First-principles data

Compound & Space group & System & Theory & Remark & Computed smallest direct gap [eV] & measured \\
\hline
PdSeS & Pca21 & (100) surface, 8.5 Å film & PBE & doubtful: the gap is so narrow that the bands may be crossed or inverted & 0.092 & bulk PdSeS (alloy, Pbca): band gap = 0.65 eV \\
CdZnSeTe & R3m & (11-20) surface, 8.6 Å film & HSE06@PBE & - & 2.245 & - \\
γ-Y2Si2O7 & - & - & AM05 & - & 5.135 & - \\
NbVO5 & Cm & (010) surface, 3.7 Å film & r2SCAN & - & 2.707 & - \\
InAl2As3 & I-4m2, no. 119 & - & HSE06@PBE & - & 1.775 & - \\
SnGeSSe3 & Cm, no. 8 & nanosheet, 1 layer thick & r²SCAN+D3(BJ) & - & 0.737 & - \\
InGa3Se4 & Cm, no. 8 & nanosheet, 2L & HSE06@PBE & - & 2.009 & - \\
NaH & Fm-3m & (110) surface, 8.5 Å film & PBE0@PBE & - & 5.162 & - \\
Li5Cl3Br2 & R-3m, no. 166 & - & HSE06 & - & 6.741 & - \\
ilmenite-type LiTaO3 & - & (0001) surface plane, thickness t = 19.3 Å & HSE06@PBE & - & 6.348 & bulk LiTaO3 (R3c): smallest direct gap = 4.9 eV (298 K) \\
γ-CuBr & F-43m & - & PBE+D3 & - & 0.441 & band gap = 3.0 eV (approximate) \\
NaCl-type SrTe & - & (110) surface plane, thickness t = 9.5 Å & RPBE & - & 1.875 & bulk SrTe (Fm-3m): smallest direct gap = 3.6 eV (optical spectroscopy) \\
Al2AsP & P3m1, no. 156 & (11-20) surface plane, thickness t = 5.9 Å & rSCAN & - & 1.427 & - \\
BiSbSe3 & R3m, no. 160 & nanosheet, 3L & HSE06 & - & 0.548 & - \\
wurtzite InN & - & - & HSEsol & - & 0.631 & band gap = 0.7 eV (300 K, direct) \\
WMoSe3Te & P2/m, no. 10 & - & HSE06@PBE & - & 1.433 & - \\
GaInO3 & R3c, no. 161 & (11-20) surface plane, thickness t = 10.5 Å & HSE06@PBE & - & 2.919 & bulk GaInO3 (β-Ga2O3 type, C2/m): band gap = 3.3 eV (approximate) \\
K4ZnPAs & R3m, no. 160 & (11-20) surface plane, thickness t = 14.1 Å & PBEsol & - & 0.481 & - \\
HfZrSn2S8 & Pm, no. 6 & - & r²SCAN+D3(BJ) & - & 1.588 & - \\
PbSb2O6-type CaSb2O6 & P-31m & - & PBE & - & 3.034 & - \\
cuprite Cu2O & - & - & PBEsol & - & 0.529 & band gap = 2.0 eV (bulk) \\
Au2S3 & Fdd2 & (010) surface, 10.6 Å film & HSE06 & doubtful: the step to a band edge, which was taken from another method's bands, may not hold here & 1.057 & - \\
CdSnAs2 & R-3m & (11-20) surface, 4.0 Å film & PBEsol & - & 1.417 & bulk CdSnAs2 (chalcopyrite, I-42d): band gap = 0.26 eV \\
SiGe & I-4m2 & - & PBE0@PBE & - & 1.694 & - \\